DFT results

zinc-blende BP in F-43m
functional: r²SCAN
electronic contribution to the dielectric constant from r2SCAN: 8.74
experimental value: electronic permittivity 8.2 (zinc-blende)

TlSbSe2 in C2/c
functional: r²SCAN
mean atomic volume: 31.2 Å³/atom
experimental value: TlSbSe2 (Cmmm): volume 28.21 Å³/atom (diffraction)